Calculated properties

Formula, Symmetry, observed, Theory, Result
Np(PO₄)Cl, No. 12, -, r²SCAN+U, "electrons per atom (filled shells, O 2p) 4.9; band centre from the valence band top (filled shells, O 2p) -3.28 eV; electrons per atom (filled shells, Cl 3p) 5.3; band centre from the valence band top (filled shells, Cl 3p) -1.41 eV"
C₁₁H₁₂AgBrN₂, No. 2, -, r²SCAN+rVV10, electron mass (at 5° from a) 2.9 m_e; electron mass (at 4° from the normal to the ab plane) 16 m_e; electron mass (at 19° from [1−10]) 22 m_e
RbCaMnCl₆, No. 5, -, HSE, calculated band gap 1.94 eV
CaPt₂Cu₃, No. 191, -, r²SCAN, permittivity at 633 nm (ε1) -6.2; permittivity at 633 nm (ε2) 13
LaYbS₃, No. 62, -, r²SCAN, field gradient Vzz (La) -11.0 ×10²¹ V/m²; field gradient's asymmetry (La) 0.40; quadrupole coupling size (La) 54.7 MHz; highest NQR line (La) 11.5 MHz
TlMnPaO₆, No. 149, -, r²SCAN, "sizes of spin moments (with spin-orbit coupling, Mn) 2.53 μB"
Zr₆AlP₂, No. 189, -, r²SCAN, states at the Fermi level per eV per atom of its element (Zr 4d) 0.36; states at the Fermi level per eV per atom of its element (Al 3p) 0.077; states at the Fermi level per eV per atom of its element (P 3p) 0.036
LaRh₃C, No. 221, -, r²SCAN, interband ε2 (3 eV) 16; interband ε2 (5 eV) 13
pyrochlore Gd₂Ir₂O₇, -, -, r²SCAN, plasma frequency 1.55 eV; rms Fermi velocity 2.07 ×10⁵ m/s; resistivity times mean free path 44.9 ×10⁻¹⁶ Ω m²; spin polarisation of current -99 %
LiBi₃O₄At₂, No. 38, -, r²SCAN, distance to the next valence band 0.17 eV
Ba₃Pd₂Ag, No. 167, -, r²SCAN, plasma frequency 3.18 eV; rms Fermi velocity 4.63 ×10⁵ m/s; resistivity times mean free path 24.3 ×10⁻¹⁶ Ω m²; lowest plasma frequency 2.18 eV; highest plasma frequency 4.56 eV; resistivity times mean free path along best axis 12.4 ×10⁻¹⁶ Ω m²
Ta₂Nb₁₀RuAu₃, No. 47, -, r²SCAN, unscreened plasma energy of free electrons 2.52 eV; least unscreened plasma energy over polarisations 2.44 eV; lowest plasmon 17.63 eV; plasmonic quality −ε1/ε2 at 633 nm 0.20; sunlight absorbed by an opaque piece 32 %; daylight through a 10 nm film 12 %
BaMgCuGa, No. 160, -, r²SCAN, states at the Fermi level per eV per atom of its element (Ba 5d) 0.93; states at the Fermi level per eV per atom of its element (Cu 3d) 0.070; states at the Fermi level per eV per atom of its element (Ga 4s) 0.018; states at the Fermi level per eV per atom of its element (Ga 4p) 0.46
Ca₂PbO₄, No. 55, "band gap 2.94 eV (orthorhombic, powder)", r²SCAN, r2SCAN gap without the coupling 1.96 eV
Sr2NF, Fd-3m, -, HSE, calculated least direct gap 2.45 eV; calculated band gap with spin-orbit coupling 2.45 eV
Li₃PaZr₂Se₆, No. 12, -, r²SCAN, mean Bader basin volume (Li) 3.9 Å³; mean Bader basin volume (Pa) 20.9 Å³; mean Bader basin volume (Zr) 15.3 Å³; mean Bader basin volume (Se) 32.3 Å³